DFT results

Within DFT-r2SCAN, epsilon1-Cu3Ge (space group #59) (-1.5% [001] uniaxial strain, lateral dimensions fixed) (remark: without LO-TO splitting) is found to have a highest zone-center phonon of 246 cm-1.

Within DFT-HSE06, Mg2Y3Sc (space group P4/mmm) (-3% uniaxial strain along [100]) is found to have a calculated band gap of 0.00 eV.

Within HSEsol, ordered Cs0.5Rb1.5S (space group #115) is found to have a lowest optical phonon at the zone centre (negative if imaginary) of 45.01 cm⁻¹.

Within DFT (LDA), YMgNS (space group #123) is found to have a lowest optical phonon at the zone centre (negative if imaginary) of -245.4 cm⁻¹.

ZnHg2CdTeS3 (space group #8) was studied in SOGGA11-X (remark: doubtful: it includes the strain energy of another functional's geometry), where its energy of mixing from CdHg2ZnTe4 and CdHg2ZnS4 in the Cm structure equals 63.40 meV/atom.

PtCuIrNb (space group #47) was studied in PBEsol+SOC, where its calculated band gap equals 0.00 eV.

A15 AuV3 (space group #223) (-1.2% (001) biaxial strain) was studied in DFT-r2SCAN (remark: without LO-TO splitting), where its highest zone-center phonon equals 256 cm-1.

Within DFT-PBEsol, Ga3InP2Sb2 (space group #115) (-1% (001) biaxial strain) (remark: without LO-TO splitting) is found to have a highest zone-center phonon of 325 cm-1.

CsRb3Te2 (space group P-4m2) was studied in HSEsol, where its calculated band gap equals 2.53 eV.

CsP3 (space group #140) was studied in DFT-PBEsol (remark: doubtful), where its mean electronic relative permittivity equals 5.280 and its long-wavelength refractive index (mean over directions) equals 2.298.

BaInAlTe4 (space group P4/nbm) was studied in DFT-r2SCAN, where its static dielectric constant equals 10.1.

Within WC, PtRh2ScB (space group #123) is found to have a formation energy of -0.82 eV/atom.

InCoBa2 (space group #160) was studied in DFT-HSE06, where its density of states within about 0.2 eV of the Fermi level equals 0.879 states/eV per atom and its mean Fermi velocity equals 2.695 10⁵ m/s.

Within GLLB-SC, zircon-type HfSiO4 (P = 20 GPa) is found to have a calculated band gap of 9.26 eV. In the lab, HfSiO4 (amorphous) at ambient pressure shows a band gap of 6.0 eV.

Zn6CuMn (space group #123) (+2% (001) biaxial strain) was studied in DFT-HSE06 (remark: doubtful), where its spin polarisation near the Fermi level equals -11.64 % and its energy relative to the unstrained cell equals 1.998 meV/atom.

Within DFT-HSE06, ScAg2CsP2O8 (space group #164) is found to have a volume of 14.0 Å³/atom.

Within PET-OMAD-S+D3(BJ) (machine-learned potential), In2Ga2AlAs5 (space group Imm2) is found to have a bulk modulus of 65 GPa.

Within DFT (LDA), CuMgBa (space group #129) is found to have a density of states within about 0.2 eV of the Fermi level of 0.773 states/eV per atom.

CdI2-type SiS2 (space group P-3m1) (+1.5% biaxial strain in the (0001) plane) was studied in r2SCAN+D3(BJ) (remark: without LO-TO splitting), where its highest zone-center phonon equals 561 cm-1. As measured, unstrained SiS2 (bulk chain structure of edge-sharing tetrahedra, Ibam) has a highest zone-centre phonon of 630 cm⁻¹ (Raman).

CuPt2Mo (space group #123) was studied in WC, where its volume equals 14.2 Å³/atom.

Ta2Nb2TiN5 (space group #156) (using the TiNb2Mo2N5 cell parameters) was studied in DFT-PBEsol, where its resistivity from phonons at 300 K (in the basal plane) equals 22.51 μΩ cm, its resistivity from phonons at 300 K (along c) equals 84.26 μΩ cm, its electron-phonon coupling constant λ equals 0.219 and its electrons' mean free path at 300 K equals 11.38 nm.

Au3Hf2Mg (space group #123) was studied in PET-OMat-S (machine-learned potential) (remark: without LO-TO splitting), where its highest zone-center phonon equals 222 cm-1.

Within DFT (LDA), N (space group #63) (+3% [010] uniaxial strain) is found to have a calculated band gap of 7.09 eV. When N2 (Pa-3) is measured, the optical gap is 8.5 eV (film, 6 K, VUV absorption).

ZrTa3C4 (space group I4/mmm) was studied in DFT-r2SCAN, where its volume equals 11.5 Å³/atom.

Within HISS, CuGa3As2Te2 (space group P-4m2) is found to have a calculated smallest direct gap of 1.314 eV.

Within HSE06+D3, PdSe2Br2Cl4 (space group P-1) is found to have a lowest optical phonon at the zone centre (negative if imaginary) of 34.05 cm⁻¹.

Within MACE-MPA-0 (machine-learned potential), ZnAl5V2 (space group #65) is found to have a shear modulus (Hill average) of 70.47 GPa, a Young's modulus (Hill average) of 176.1 GPa, a highest zone-centre vibration of the computed cell of 338.0 cm⁻¹, a Poisson's ratio (Hill average) of 0.250, a longitudinal speed of sound in a polycrystal of 6.925 km/s and a transverse speed of sound in a polycrystal of 4.000 km/s.

Na2K2GeO4 (space group #12) was studied in DFT-PBEsol (remark: doubtful), where its mean electronic relative permittivity equals 3.868 and its long-wavelength refractive index (mean over directions) equals 1.967.

Within r2SCAN+SOC, Hf2AlSi2 (space group Immm) (+0.8% biaxial strain in the (010) plane) is found to have a volume of 16.7 Å³/atom.

Within DFT-r2SCAN, AgTiZr (space group #107) (-1% [100] uniaxial strain) (remark: without LO-TO splitting) is found to have a highest zone-center phonon of 249 cm-1.

Within HISS, MgZn2S2Te (space group P3m1) (on the lattice of CdZn2S2Te) is found to have a calculated band gap of 1.75 eV.

BiSb3Te4I4 (space group #156) was studied in MS1 (remark: doubtful: it includes the strain energy of another functional's geometry), where its formation energy equals -0.28 eV/atom.